Calculated properties

Ga4SeS3 in P3m1 by PBE+D3(BJ) => volume 22 A^3/atom
TaSbO5 in I4mm, at 3 GPa by SevenNet-0 (machine-learned potential) => volume 18 A^3/atom
ordered In0.5GaAl0.5O3 in R3, ε_[0001] = +1.5%, uniaxial by DFT-r2SCAN => reciprocal of the direction-averaged inverse hole effective mass 1.583 m_0
rhombohedral Al4C3 in R-3m by DFT-PBE => volume 12 A^3/atom [observed: volume = 11.42 Å³/atom (diffraction)]
Ga2NP in P-3m1 by rVV10 => volumetric mass density 4.206 g/cm3, mean distance to the closest neighbouring atom 2.163 Å, a-axis length 3.270 Å, lattice constant c 15.73 Å, first-shell ⟨d⟩ at the Ga site 2.025 Å
Zr3CN in R3m by DFT-PBEsol => ρ × λ parallel to the c axis 21.19 10⁻¹⁶ Ω m²
Hg2AsF in R3m by r2SCAN+rVV10 => DOS near E_F (about ±0.2 eV) 0.222 states/eV per atom
ZrNiGe2Si2 in C2 by DFT-r2SCAN (remark: doubtful: it includes the strain energy of another functional's geometry) => heat of formation 0.0 eV atom⁻¹
TaSe2, sheet by DFT-PBEsol => DOS at the Fermi level 0.686 states/eV per atom, in-plane ⟨Y_2D⟩ 81.16 N/m
galena (PbS) in Fm-3m by DFT-PBE => volume 27 A^3/atom [observed: volume = 26.06 Å³/atom (250 K, diffraction)]
CdVN2 in R-3m by DFT-PBE => calculated electronic band gap 0.0 eV
Cs2FeNiF6 in R3m by PBE+U => a-axis length 6.273 Å, lattice constant c 29.87 Å
TaMoTe4, 2D sheet by DFT-r2SCAN => calculated electronic band gap 0.0 eV
ordered Sn0.5Ge0.5S, 2D sheet, in-plane uniaxial ε = -0.75%, ⊥ shortest lattice translation by DFT (LDA) => calculated electronic band gap 1.0 eV
NbW in I41/amd, under biaxial strain of -2% in the (110) plane by SevenNet-l3i5 (machine-learned potential) => E_strained − E_unstrained 11.91 meV per atom, ⟨σ_∥⟩ (tension positive) -5.860 GPa
PbSi3C4 in Pmm2 by PET-MAD-S 1.6 (machine-learned potential) => lowest optical-branch frequency at the BZ center (negative for an imaginary mode) 132.4 cm⁻¹
ordered Sn0.5Ge0.5O2, 2D sheet by DFT-PBEsol => calculated electronic band gap 3.0 eV
Cd3MnTe4 in Pmm2 by DFT (LDA) => reciprocal of the direction-averaged inverse hole effective mass 0.219 m_0, maximum atom-resolved spin moment 4.331 Bohr magnetons
ordered Al0.125Sc0.125Ga0.75N in C2/m by DFT-r2SCAN => average distance from the Al site to its 6 nearest neighbors 2.075 Å
ordered InSe0.5S0.5 in R3m, under +3.38% shear between [1-100] and [0001] by HSE06@PBE => calculated electronic band gap 0.9 eV
Sr3ZrTiRuO9 in P3m1, ε_[0001] = -0.8%, uniaxial by DFT-r2SCAN => calculated electronic band gap 0.0 eV
InBNP in R3m by DFT-PBEsol => volume 14 A^3/atom
ZrSi4GeN8 in I-4, under biaxial strain of -1.6% in the (001) plane by DFT-PBE => E_strained − E_unstrained 3.908 meV per atom, ⟨σ_∥⟩ (tension positive) -3.561 GPa
Zn6GaAl3O12 in Cm, -2% uniaxial strain along [001] by MACE-MPA-0 (machine-learned potential) => E_strained − E_unstrained 1.727 meV per atom, axial stress under uniaxial loading (tensile positive) -2.486 GPa
pyrochlore AgTaO3 in Fd-3m, -2.4% biaxial strain in the (110) plane by DFT-PBE (remark: doubtful) => reciprocal of the direction-averaged inverse hole effective mass 1.137 m_0
Zn2Ni3O5 in R-3m, spins ferromagnetic by DFT-PBE => maximum atom-resolved spin moment 1.607 Bohr magnetons
ordered SrHf0.5Zr0.5O3 in P4/mcc by DFT-PBE => total energy with respect to the I4/m-ordered phase 0.104 meV per atom
Zn2GaSi in Fm-3m by DFT-PBE => calculated electronic band gap 0.0 eV
CsCl-type MgRh in Pm-3m by PET-MAD-S 1.6 (machine-learned potential) => longitudinal acoustic velocity (polycrystalline average) 5.361 km s⁻¹, polycrystalline shear wave velocity 3.105 km s⁻¹, θ_D^el 418.8 K
Tl4O3, 2D sheet by LAK => calculated electronic band gap 1.4 eV
FeNbTe3 in P21/m, ferromagnetic order by DFT-PBE => net magnetization 0.4 μ_B/atom
Mg6ZnO7 in R-3m by r2SCAN+D3(BJ)-ATM (remark: doubtful: it includes the strain energy of another functional's geometry) => heat of formation -2.8 eV atom⁻¹